DFT (PBEsol) run on cubic Br6CaCdCs2 (No. 225) finished: bulk modulus = 26 GPa
DFT (r2SCAN) run on hexagonal GaRh6Sn4Zn (No. 191) finished: bulk modulus = 146 GPa
MACE-MPA-0 (machine-learned potential) run on cubic AlBa2NbO6 (No. 225) finished: bulk modulus = 159 GPa
PET-OMAD-S (machine-learned potential) run on monoclinic Ge2NP3 (No. 4) finished: bulk modulus = 66 GPa
hybrid DFT (HSE06) run on hexagonal LiSiZr (No. 187) finished: bulk modulus = 107 GPa
DFT (PBEsol) run on tetragonal AlCa2LaN (No. 123) finished: bulk modulus = 59 GPa
DFT (PBEsol) run on trigonal Al4CuRu (No. 156) finished: bulk modulus = 116 GPa
PET-MAD-S 1.6 (machine-learned potential) run on Ta2WSi6 (C222) finished: bulk modulus = 178 GPa
SevenNet-0 (machine-learned potential) run on orthorhombic AsS2Sc3 (No. 71) finished: bulk modulus = 81 GPa
DFT (PBEsol) run on PbAl2ZrO6 (P-3m1) finished: bulk modulus = 162 GPa
DFT (PBEsol) run on SrNiSnN (P4/nmm) finished: bulk modulus = 91 GPa
DFT (PBEsol) run on cubic CsHgRbTe (No. 216) finished: bulk modulus = 14 GPa
DFT (PBEsol) run on tetragonal Ga5In2P7 (No. 119) finished: bulk modulus = 79 GPa
SevenNet-l3i5+D3(BJ) (machine-learned potential) run on monoclinic Cd2HfO4 (No. 12) finished: bulk modulus = 90 GPa
DFT (PBEsol) run on trigonal C2LaNSc2 (No. 164) finished: bulk modulus = 139 GPa
DFT (PBEsol) run on tetragonal Al2LaSc (No. 123) finished: bulk modulus = 65 GPa
PET-MAD-S 1.6 (machine-learned potential) run on orthorhombic AgAlS2Se2Zn2 (No. 42) finished: bulk modulus = 63 GPa
MACE-MPA-0 (machine-learned potential) run on Hg2SiSe2S2 (P1) finished: bulk modulus = 30 GPa
SevenNet-l3i5 (machine-learned potential) run on tetragonal AsLaPd (No. 109) finished: bulk modulus = 90 GPa
DFT (PBEsol) run on Hf2CB (I41/amd) finished: bulk modulus = 211 GPa
SevenNet-l3i5 (machine-learned potential) run on tetragonal ordered Sr0.8Ca0.2O (No. 87) finished: bulk modulus = 85 GPa
hybrid DFT (HSE06) run on tetragonal BiPb2Sr (No. 123) finished: bulk modulus = 39 GPa
HSE06+D3(BJ) run on In2SeS (P2/m) finished: bulk modulus = 34 GPa
DFT (LDA) run on Mg4SSe2Te (P-4m2) finished: bulk modulus = 50 GPa
DFT (PBEsol) run on TaB2 (I41/amd) finished: bulk modulus = 321 GPa [measured: TaB2 (AlB2-type hexagonal, P6/mmm): bulk modulus = 336.3 GPa (powder, equation of state from high-pressure X-ray diffraction)]
MACE-MPA-0+D3(BJ) (machine-learned potential) run on tetragonal CaO4Zn3 (No. 115) finished: bulk modulus = 107 GPa
DFT (LDA) run on rhombohedral ordered ScSe0.5S0.5 (No. 166) finished: bulk modulus = 108 GPa
DFT (r2SCAN) run on Ca2Zn4Al3Ga (C222) finished: bulk modulus = 68 GPa
PET-OMat-S (machine-learned potential) run on ZrRuCoP2 (I-4m2) finished: bulk modulus = 194 GPa
DFT (PBEsol) run on monoclinic Li2Na2O4Sn (No. 12) finished: bulk modulus = 70 GPa
DFT (PBEsol) run on rhombohedral Ag3Cl6Sc (No. 148) finished: bulk modulus = 43 GPa
PET-OMAD-S (machine-learned potential) run on rock-salt TiC (Fm-3m) finished: bulk modulus = 277 GPa [measured: bulk modulus = 240 GPa]